Calculated properties

- Ti5Te4 (I4/m), spin-unpolarized: DFT (r2SCAN) heat of formation -0.8 eV atom⁻¹
- SrGa2Br6 (R3): r2SCAN+rVV10 heat of formation -1.4 eV atom⁻¹
- CuCo4InTe8 (F-43m): DFT (r2SCAN) heat of formation -0.1 eV atom⁻¹
- Y4ZnTe3 (Pm-3m): r2SCAN+rVV10 heat of formation -1.2 eV atom⁻¹
- wurtzite MgTe: r2SCAN+rVV10 heat of formation -1.0 eV atom⁻¹ [expt.: formation enthalpy -208 kJ/mol (powder, tabulated experimental enthalpy)]
- Y3Zr2N4 (C2/m): DFT (r2SCAN) heat of formation -1.7 eV atom⁻¹
- ZrCoSn (P-62m): DFT (r2SCAN) heat of formation -0.4 eV atom⁻¹
- YCu2Si2 (P4/nmm): DFT (r2SCAN) heat of formation -0.6 eV atom⁻¹
- Ta2Ni3Ru3 (Pmmm): DFT (r2SCAN) heat of formation -0.3 eV atom⁻¹
- Sb4Te2S (R-3m): r2SCAN+D4 heat of formation -0.1 eV atom⁻¹
- Mn2TaSe6 (C2/m): DFT (r2SCAN) heat of formation -0.7 eV atom⁻¹
- Nb5Rh (Cmmm): DFT (PBEsol) heat of formation -0.2 eV atom⁻¹
- Ag2BeGeSe4 (I-4): DFT (r2SCAN) heat of formation -0.4 eV atom⁻¹
- HfTa3C4 (R-3m): DFT (r2SCAN) heat of formation -0.8 eV atom⁻¹
- Mn2Pt5Ga (Cmmm): DFT (r2SCAN) heat of formation -0.7 eV atom⁻¹
- Ra2MnZn2As2O2 (I4/mmm): DFT (r2SCAN) heat of formation -1.5 eV atom⁻¹
- Nb2C (P-3m1): DFT (r2SCAN) heat of formation -0.6 eV atom⁻¹ [expt.: Nb2C (phase not stated): formation enthalpy -190 kJ/mol (298 K)]
- Ag2HgSnTe4 (I-42m): HSE06+D3 heat of formation -0.1 eV atom⁻¹
- Mg5NiPt6 (Immm): DFT (r2SCAN) heat of formation -0.8 eV atom⁻¹
- K4GeSe4 (Pnma): r2SCAN+rVV10 heat of formation -1.2 eV atom⁻¹
- iridarsenite (IrAs2): DFT (r2SCAN) heat of formation -0.6 eV atom⁻¹
- Ag2CdO4 (I41/amd): DFT (r2SCAN) heat of formation -0.3 eV atom⁻¹
- BaPdS2 (Cmcm): r2SCAN+U heat of formation -1.4 eV atom⁻¹
- FeV3(PO4)6 (R3): r2SCAN+U heat of formation -2.3 eV atom⁻¹
- Ga4C3 (R-3m): DFT (r2SCAN) heat of formation 0.5 eV atom⁻¹
- Sc2HfN2 (R-3m): DFT (r2SCAN) heat of formation -1.7 eV atom⁻¹
- NaPtGaO4 (Imma): DFT (r2SCAN) heat of formation -1.3 eV atom⁻¹
- Ti2Cu3 (I4/mmm): DFT (r2SCAN) heat of formation -0.1 eV atom⁻¹ [expt.: formation enthalpy -46.8 kJ/mol, or -0.09701 eV/atom (calorimetry)]
- MgB2 (I4_1/amd): r2SCAN+rVV10 heat of formation 0.0 eV atom⁻¹ [expt.: MgB2 (P6/mmm): formation enthalpy -13.3 kcal/mol (298 K)]
- Y3HfN4 (Pm-3m): DFT (r2SCAN) heat of formation -1.9 eV atom⁻¹
- K2LiAlAs2 (Ibam): r2SCAN+rVV10 heat of formation -0.8 eV atom⁻¹
- Sr2Cu2ZnO2S2 (I4/mmm): hybrid DFT (HSE06) heat of formation -1.6 eV atom⁻¹